[r2SCAN+rVV10] Pb3TeI4 in P-3m1: net moment = 0.00 μB/atom
[r2SCAN meta-GGA] BaCr2As2 in I4/mmm: bulk modulus = 55 GPa
[r2SCAN+rVV10] Fr3Ra2SbBr4 in P-3m1: volume = 48.0 Å³/atom
[DFT (PBE)] Mn2WO6 in P-31c: net moment = 0.22 μB/atom
[DFT (PBEsol)] MnU2O6 in Immm: density = 9.77 g/cm³, states at Fermi level = 1.04 per eV per atom
[BEEF-vdW] CaAl2Si2 in P-3m1, compare: elements: formation energy in BEEF-vdW = -0.294 eV per atom, spread of the formation energy over BEEF-vdW's ensemble = 0.119 eV per atom
[r2SCAN meta-GGA] KThF5 in P212121: net moment = 0.00 μB/atom
[DD-r2SCANH with spin-orbit coupling] Cs2YbCl4 in I4/mmm: excess of the least direct gap over the band gap by DD-r2SCANH = 0.00 eV
[r2SCAN+U] MgCd2Fe3O8 in C2/m: energy of formation = -1.70 eV/atom
[r2SCANh] ScAlP2 in I-42d: volume = 23.1 Å³/atom
[r2SCAN meta-GGA] Li5Ca3MnN6 in P21/m: density = 2.75 g/cm³, energy above competing phases = 13 meV/atom, cohesive energy = 3.84 eV/atom
[HSE06 hybrid DFT] alpha-cristobalite SiO2 in P41212: theoretical least direct gap = 7.51 eV; vs experiment: SiO2 (P42/mnm): optical gap = 8.75 eV (single crystal, 290 K, optical absorption threshold)
[r2SCAN meta-GGA] CoIBr in Cc: net moment = 0.00 μB/atom
[r2SCAN meta-GGA] BaFe2AsP in I4mm: largest atomic moment = 2.74 μB, magnetisation = 0.00 T, size of the spin polarisation at Fermi level = 0.0 %, lead of parallel spins over the best other order = -299 meV per magnetic atom
[r2SCAN meta-GGA] BaFeSiH6 in P-6m2: density = 4.48 g/cm³, cohesive energy = 2.89 eV/atom, states at Fermi level = 0.15 per eV per atom
[DFT (PBE)] Gd2BeB7 in Pmc21: bulk modulus = 146 GPa
[r2SCAN meta-GGA] YRhGa in Pnma: net moment = 0.00 μB/atom
[DFT (PBE)] antifluorite K2O: volume = 22.6 Å³/atom; vs experiment: volume = 22.22 Å³/atom (diffraction)
[HSE06+D3] Bi2Ge2TeSe4 in P-3m1: volume = 25.4 Å³/atom
[r2SCAN+rVV10] Na2PdC2 in P-3m1: volume = 17.6 Å³/atom
[r2SCAN meta-GGA] NaZn4Sb3 in R-3m: net moment = 0.00 μB/atom
[r2SCAN meta-GGA] Zr2Ti3Si4 in P21/c: volume = 16.2 Å³/atom
[r2SCAN meta-GGA] FeSeI in I212121: largest atomic moment = 3.41 μB, magnetisation = 0.00 T, lead of parallel spins over the best other order = -479 meV per magnetic atom
[r2SCAN, on the structure from r2SCAN] GaAl3N4 in P3m1: electronic permittivity in r2SCAN = 4.47
[DFT (PBE)] Sc3Ni4Sb4 in I-42m: volume = 20.4 Å³/atom
[r2SCAN+rVV10] CsMn2P2 in I4/mmm: density = 4.28 g/cm³, cohesive energy = 3.64 eV/atom, states at Fermi level = 0.71 per eV per atom
[r2SCAN meta-GGA] CsScMgSb2 in I-4m2: net moment = 0.00 μB/atom
[DFT (PBE)] BaHgSe2 in Pmc21: volume = 32.4 Å³/atom; vs experiment: volume = 30.76 Å³/atom (153 K, diffraction)
[DFT (PBE)] B4O5S in Cc: volume = 21.3 Å³/atom
[r2SCAN meta-GGA] AgFeCr4S8 in F-43m: density = 4.09 g/cm³, energy above competing phases = -24 meV/atom, cohesive energy = 4.12 eV/atom
[HSE06 hybrid DFT] LiLuS2 in R-3m: energy of formation = -2.02 eV/atom
[DFT (PBE)] CeSF in P4/nmm: largest atomic moment = 0.91 μB, magnetisation = 0.21 T, size of the spin polarisation at Fermi level = 95 %, lead of parallel spins over the best other order = 7 meV per magnetic atom